{"compound": "PdSeS", "space_group": "Pca21, No. 29", "system": "(100) facet, 11.6 Å thick layer", "method": "r2SCAN", "E_vac − EF [eV]": 4.71}
{"compound": "GeSiN2O", "space_group": "P21, No. 4", "system": "(001) facet, 4.8 Å thick layer", "method": "PBEsol", "VBM depth below vacuum [eV]": 6.57}
{"compound": "AuTlSe2", "space_group": "I-4m2, No. 119", "system": "(100) facet, 5.5 Å thick layer", "method": "LDA", "mean density of states in a window of roughly ±0.2 eV centred on EF [states/eV per atom]": 0.735}
{"compound": "TiVSi4", "space_group": "Amm2", "system": "(010) surface, 3.5 Å film", "method": "rVV10", "E_vac − EF [eV]": 4.65}
{"compound": "In4GaTe5", "space_group": "C2/m", "system": "(100) surface, 18.6 Å film", "method": "r2SCAN", "E_vac − EF [eV]": 4.42}
{"compound": "Ba2SbVO6", "space_group": "Pm, No. 6", "method": "revPBE", "atomic volume [Å³/atom]": 19.1}
{"compound": "Fe3Co", "space_group": "Cmmm, No. 65", "system": "(010) facet, 4.0 Å thick layer", "method": "LDA", "E_vac − EF [eV]": 5.07}
{"compound": "TiTaC2", "space_group": "R-3m, No. 166", "system": "zirconium-on-tantalum substitution (ZrTa), 1/8 substitution", "method": "PBE", "mean density of states in a window of roughly ±0.4 eV centred on EF [states/eV per atom]": 0.273}
{"compound": "Ge2STe", "space_group": "Cm, No. 8", "system": "(010) facet, 8.0 Å thick layer", "method": "PBEsol", "mean nearest-neighbour (NN) spacing [Å]": 2.533, "slab thickness between the outermost nuclei [Å]": 6.308, "shortest interatomic distance [Å]": 2.435}
{"compound": "NaV3O8", "space_group": "P21/m, No. 11", "system": "neutral interstitial oxygen (O(i)), 48-atom supercell, elemental reference states", "method": "RPBE", "remark": "doubtful: it includes the strain energy of another functional's geometry", "formation energy [eV]": 1.06}
{"compound": "W3Ge2Si4", "space_group": "C2/m", "method": "PBEsol", "shortest interatomic distance [Å]": 2.582}
{"compound": "TiIrO4", "space_group": "Cmmm, No. 65", "system": "(010) facet, 13.0 Å thick layer", "method": "PW91", "remark": "doubtful: it includes the strain energy of another functional's geometry", "surface formation energy [J/m2]": 0.88}
{"compound": "Sb4Sn3Ge5", "space_group": "P2, No. 3", "method": "PBE", "theoretical bandgap [eV]": 0.00}
{"compound": "WSTe", "space_group": "Cm, No. 8", "system": "ultrathin sheet, 2L", "method": "r2SCAN+D3(BJ)-ATM", "remark": "doubtful", "VBM depth below vacuum [eV]": 5.37}
{"compound": "AuNiSn", "space_group": "I4/mmm", "method": "PBEsol", "atomic volume [Å³/atom]": 17.0}
{"compound": "Fe2B", "space_group": "I4/mcm", "system": "(101) surface, 8.0 Å film", "method": "r2SCAN", "remark": "doubtful", "E_vac − EF [eV]": 4.18, "measured": "Fe2B (I4/mcm): work function = 3.3 eV"}
{"compound": "TaAsP", "space_group": "C2/m, No. 12", "system": "(100) facet, 4.0 Å thick layer", "method": "PBE", "remark": "doubtful: it includes the strain energy of another functional's geometry", "surface formation energy [J/m2]": 1.04}
{"compound": "Li2SnN2", "space_group": "P-3m1, No. 164", "system": "neutral vacant tin site (VSn), 45-atom supercell, elemental reference states", "method": "PBE", "remark": "doubtful: it includes the strain energy of another functional's geometry", "formation energy [eV]": 6.00}
{"compound": "Cd2SSe", "space_group": "P3m1, No. 156", "method": "LDA", "theoretical bandgap [eV]": 0.59}
{"compound": "chalcopyrite CuAlSe2", "method": "PET-OMat-S (machine-learned potential)", "atomic volume [Å³/atom]": 22.2, "measured": "volume = 21.54 Å³/atom (diffraction)"}
{"compound": "Mo3WSi8", "space_group": "Immm, No. 71", "system": "(010) facet, 3.9 Å thick layer", "method": "PBE", "remark": "doubtful: it includes the strain energy of another functional's geometry", "surface formation energy [J/m2]": 2.38}
{"compound": "HfTi2Nb2N5", "space_group": "C2/m, No. 12", "system": "neutral antisite hafnium on the niobium sublattice (HfNb), 30-atom host supercell", "method": "PBEsol", "average outward movement of the atoms coordinating the defect site [Å]": -0.022, "maximum host-atom displacement [Å]": 0.097}
{"compound": "ScInN2", "space_group": "C2/m, No. 12", "method": "PBEsol", "atomic volume [Å³/atom]": 11.8}
{"compound": "HfTi2N3", "space_group": "I4/mmm, No. 139", "method": "PBE", "mean density of states in a window of roughly ±0.2 eV centred on EF [states/eV per atom]": 0.367}